Simulation summary

Formula  Space group  System  Method  Remark  Result  lab value
tetragonal TaFePtPd  #119  +1% biaxial strain in the (001) plane  HSEsol  -  DOS near E_F (about ±0.2 eV) 0.391 states/eV per atom; spin polarization near the Fermi level -21.56 %; largest local magnetic moment (spin contribution) 2.887 Bohr magnetons; E(ε) − E(0) 2.933 meV/atom; avg. in-plane stress (+ = tension) 2.948 GPa  -
tetragonal Ba2RuRhGe2  #115  +1% uniaxial strain along [100], other dimensions held  SCAN+rVV10  -  DOS near E_F (about ±0.2 eV) 0.555 states/eV per atom; E(ε) − E(0) 0.848 meV/atom; uniaxial stress (+ tensile, − compressive) 1.340 GPa  -
hexagonal CaPt5  #191  -  r2SCAN meta-GGA  -  DOS near E_F (about ±0.2 eV) 0.572 states/eV per atom  -
ZrTiAgIn  P4mm  -  WC  -  DOS near E_F (about ±0.2 eV) 0.917 states/eV per atom; Fermi-surface average of v_F 2.930 10⁵ m/s  -
orthorhombic WTiSiN  #25  -  DFT (PBEsol)  -  DOS near E_F (about ±0.2 eV) 0.342 states/eV per atom; Fermi-surface average of v_F 4.263 10⁵ m/s; polycrystalline shear modulus in the Voigt-Reuss-Hill approximation 107.2 GPa; isotropic Young's modulus in the Voigt–Reuss–Hill (VRH) scheme 279.2 GPa; direction-averaged Drude plasma frequency 3.910 eV; direction-averaged resistivity scaling figure of merit (ρ_0λ) 15.83 10⁻¹⁶ Ω m²  -
tetragonal BaPdZn3  #107  -  r2SCAN-L  -  DOS near E_F (about ±0.2 eV) 0.539 states/eV per atom  -
tetragonal AlYPd2  #123  -  TM  doubtful  DOS near E_F (about ±0.2 eV) 0.521 states/eV per atom; Fermi-surface average of v_F 5.180 10⁵ m/s  -
hexagonal InGeSb  #186  on the lattice of InSnSb  DFT-LDA  -  DOS near E_F (about ±0.2 eV) 0.415 states/eV per atom  -
ZrAgGa  P-6m2  on the lattice of ZrAgAl  DFT-LDA  -  DOS near E_F (about ±0.2 eV) 0.681 states/eV per atom; Fermi-surface average of v_F 3.812 10⁵ m/s  -
MnPd2In  Fm-3m  at 5 GPa  rVV10+SOC  -  DOS near E_F (about ±0.2 eV) 0.489 states/eV per atom; largest local magnetic moment (spin contribution) 3.758 Bohr magnetons; highest atom-resolved orbital moment m_L in absolute value 0.015 Bohr magnetons  MnPd2In (Fm-3m) at ambient pressure: ordered moment = 4.3 μB (for Mn, by neutron diffraction)
trigonal SnPbSi  #156  -  v2-sregTM  -  DOS near E_F (about ±0.2 eV) 0.148 states/eV per atom  -
orthorhombic Pb2Ge3C  #44  -  r2SCAN meta-GGA  -  DOS near E_F (about ±0.2 eV) 0.338 states/eV per atom  -